Calculated properties

MgZn2NiO4 in Cmmm
functional: GGA-PBEsol
mean atomic volume: 9.4 Å^3/atom

AlBN2 in P3m1, neutral B vacancy, 36-atom cell
functional: r²SCAN
avg. 1NN radial relaxation around the defect (+ outward, − inward): 0.041 Å
largest host-atom relaxation distance: 0.373 Å

NbCo2Ni2Ag in Imm2
functional: r²SCAN
remark: doubtful
enthalpy of formation: 0.00 eV/atom

Zr4GaAl in P4/mcc, Pb substituting for Ga, 1 in 4
functional: HSE
DOS within ~0.4 eV of E_F: 0.774 states/eV per atom

ZrNi2Si2 in I4/mmm, Ta substituting for Zr, 1 in 5
functional: r²SCAN+rVV10+SOC
DOS within ~0.4 eV of E_F: 0.568 states/eV per atom

Zr2TiS6 in C2/m, 2D slab, thickness 1 layer
functional: vdW-DF-cx
conduction band minimum below the vacuum level: 5.67 eV

K8Na3Tl13 in R-3m
functional: HSE
DOS within ~0.4 eV of E_F: 0.387 states/eV per atom

Sr2GeO4 in P21/m, (110)-oriented surface, d_slab = 7.9 Å
functional: r²SCAN
conduction band minimum below the vacuum level: 1.03 eV

BaMgF4 in Cmcm, Cu-on-Mg substitution (CuMg), 1 in every 4 substituted
functional: HSE
lattice parameter a: 4.271 Å
b-axis lattice constant: 14.43 Å
c: 5.688 Å
doped-site bond distance d_avg, averaged over the 6 nearest neighbours: 2.035 Å
volume change per atom: 0.292 %

Au3Cu, (0001) film, about 12 Å thick ({0001} on the underlying hexagonal axes), with Pd for the outermost Au
functional: GGA-PBEsol
average nearest-neighbor distance: 2.700 Å
thickness d from the bottommost to the topmost atom: 9.084 Å
distance from a substituent to the closest unsubstituted atom of the slab: 2.685 Å

IrPb in Cmcm
functional: MACE-MPA-0 (machine-learned potential)
mean atomic volume: 21.7 Å^3/atom
observed: IrPb (P63/mmc): volume 19.21 Å³/atom (diffraction)

Si6C5Ge in Pm, N substituting for C (site 3 of 5), 1 in 10
functional: LDA
remark: doubtful: it includes the strain energy of another functional's geometry
substitutional energy: -0.87 eV